AuAgBr₄ (space group No. 12) by rev-vdW-DF2 → volume per atom 30.2 Å³ per atom
Zn₂Au₂LaIn (space group No. 12) by DFT-LDA → volume per atom 19.8 Å³ per atom
Os₂LuGe₂ (space group No. 139) by MACE-MPA-0 (machine-learned potential) → volume per atom 17.7 Å³ per atom
Cu₇Rh (space group No. 187), pressure: 7.5 GPa by r2SCAN meta-GGA → volume per atom 12.5 Å³ per atom
PdPtFe₃Mn (space group No. 25) by DFT-LDA (remark: doubtful) → volume per atom 11.9 Å³ per atom
InNbS3 (space group P21/m) by rev-vdW-DF2 → volume per atom 19.9 Å³ per atom
Al₃Ni₃PtCo (space group No. 99) by DFT-LDA → volume per atom 11.5 Å³ per atom
tetragonal U₃Si by HSE06 hybrid DFT → volume per atom 18.6 Å³ per atom [expt.: volume 19.77 Å³/atom (diffraction)]
Cu₅Ta₃ (space group No. 123), under biaxial strain of +1.6% in the (001) plane by DFT (PBEsol) → volume per atom 13.9 Å³ per atom
CaSbNO2 (space group I4/mcm) by GAM → volume per atom 12.5 Å³ per atom
ordered Cd₀.₄Hg₀.₆Se₀.₄Te₀.₂S₀.₄ (space group No. 6) by Stillinger-Weber (force field) → volume per atom 27.8 Å³ per atom
GaAlCu₅Ca (space group No. 63) by DFT (PBEsol) → volume per atom 14.4 Å³ per atom